DFT results

trigonal WMo3SSe7 (P3m1, trigonal), bismuth replacing selenium (site 1 of 7), 1-in-21 replacement | DFT (PBE) | theoretical largest spacing between adjacent energy levels near the Fermi level: 0.267 eV | theoretical E_gap (HOMO-LUMO): 0.000 eV
monoclinic Na6Cl5Br (C2/m, monoclinic), neutral sodium vacancy (next to 1 Br and 5 Cl), cell size N_atoms = 36 | hybrid DFT (HSE06) | theoretical largest spacing between adjacent energy levels near the Fermi level: 5.989 eV | theoretical E_gap (HOMO-LUMO): 0.000 eV | net spin magnetisation per cell: 1 μB | highest spin magnetic moment among all atomic sites: 0.307 μB
trigonal Li2ZrN2 (P-3m1, trigonal) | hybrid DFT (HSE06) | theoretical largest spacing between adjacent energy levels near the Fermi level: 2.752 eV | theoretical E_gap (HOMO-LUMO): 2.752 eV
orthorhombic W2SSe3 (Pmn21, orthorhombic) | optB88-vdW | theoretical largest spacing between adjacent energy levels near the Fermi level: 0.996 eV | theoretical E_gap (HOMO-LUMO): 0.996 eV
GeC, neutral carbon vacancy in a sheet, cell size N_atoms = 32 | HSE06+D3(BJ) (remark: doubtful) | theoretical largest spacing between adjacent energy levels near the Fermi level: 0.765 eV | net spin magnetisation per cell: 2 μB
tetragonal CuAlSi2N4 (I-4, tetragonal) | PBE0 | theoretical largest spacing between adjacent energy levels near the Fermi level: 4.336 eV | theoretical E_gap (HOMO-LUMO): 4.336 eV
hexagonal Ge3Si3N8 (P-6, hexagonal), carbon replacing nitrogen (next to 3 Si), 1-in-16 replacement | HSE06@PBE (remark: doubtful) | theoretical largest spacing between adjacent energy levels near the Fermi level: 1.894 eV
2H-WSe2 | DFT (LDA) | theoretical largest spacing between adjacent energy levels near the Fermi level: 0.809 eV | theoretical E_gap (HOMO-LUMO): 0.809 eV [expt.: band gap = 1.2 eV (2H)]
γ-Ge3N4 (Fd-3m, cubic), carbon replacing nitrogen, 1-in-16 replacement | hybrid DFT (HSE06) | theoretical largest spacing between adjacent energy levels near the Fermi level: 1.519 eV | theoretical E_gap (HOMO-LUMO): 0.000 eV | net spin magnetisation per cell: 1 μB | highest spin magnetic moment among all atomic sites: 0.351 μB
hexagonal Ga2TeSe (P63mc, hexagonal) | r2SCAN+D3(BJ) | theoretical largest spacing between adjacent energy levels near the Fermi level: 0.926 eV | theoretical E_gap (HOMO-LUMO): 0.926 eV [expt.: GaTe0.5Se0.5 (alloy, monoclinic, C2/m): band gap = 1.8 eV (nanostructure, photoluminescence)]
HfVO4 (Pmn21) | DFT (r2SCAN) | theoretical largest spacing between adjacent energy levels near the Fermi level: 0.722 eV | theoretical E_gap (HOMO-LUMO): 0.722 eV
Cd2SeTe (R3m) | DFT (PBE) | theoretical largest spacing between adjacent energy levels near the Fermi level: 0.240 eV | theoretical E_gap (HOMO-LUMO): 0.240 eV